Computed values

Crystal; Space group; System; Functional; Remark; Result; experiment
Pd4Ni; I4/mmm; -; PBEsol; -; softest optical mode frequency at q = 0 (negative if unstable) 93.39 cm⁻¹; -
YbAuIn2; Cmcm; -; r²SCAN; -; V/N 23.2 Å3/atom; volume 23.16 Å³/atom (diffraction)
Be3ZnO4(1 0 0) slab; I-42m; t_film = 4.0 Å; HISS; doubtful: the cells may differ in a second way, such as a distortion that only some of them made, so their differences needn't come from the stated change; calculated band gap 2.84 eV; -
NbMoC2; P-62m; -; LDA; -; calculated band gap 0.00 eV; -
calcium molybdate(1 1 0) slab; I4_1/amd; t_film = 10.4 Å; MS1; doubtful: it includes the strain energy of another functional's geometry; γ_surf 0.51 J/m2; -
Pt2GeSi2; P-1; neutral platinum vacancy (9-fold site), 30-atom supercell, referenced to the pure elements; PET-OMAD-S (machine-learned potential); -; E_f 2.45 eV; -
Ge3Si5C6; Cm; neutral Si vacancy (site 4 of 5), 42-atom cell, from the pure elements; PBEsol; -; E_f 0.67 eV; -
SrYPb6; Fm-3m; substitutional tin on the lead site, 1/24 substitution; r²SCAN; -; ΔE_sub 0.06 eV; -
vesignieite BaH2Cu3V2O10; C2/m; neutral vanadium-on-copper antisite defect (2-fold site), 36-atom host supercell; TPSSh; "not the ground state; doubtful: the run may have ended in a false, metastable or unconverged electronic or spin state"; "calculated max. energy gap near EF 0.733 eV; calculated HOMO-LUMO gap 0.341 eV; net magnetic moment of the simulation cell (spin only) 4 Bohr magnetons; max. atomic spin moment ms 0.712 Bohr magnetons"; -
Sr2Ag3GaSn4; P-4m2; -; PET-OMat-S (machine-learned potential); -; V/N 26.2 Å3/atom; -
pyrochlore lead pyrotantalate; Fd-3m; -; r²SCAN; -; V/N 14.1 Å3/atom; -
La2Sc3; R-3m; substitutional lutetium on the scandium site (next to 3 La and 9 Sc), 1/21 substitution; TM; -; average DOS within approximately ±0.4 eV of the Fermi level 1.424 states/eV per atom; -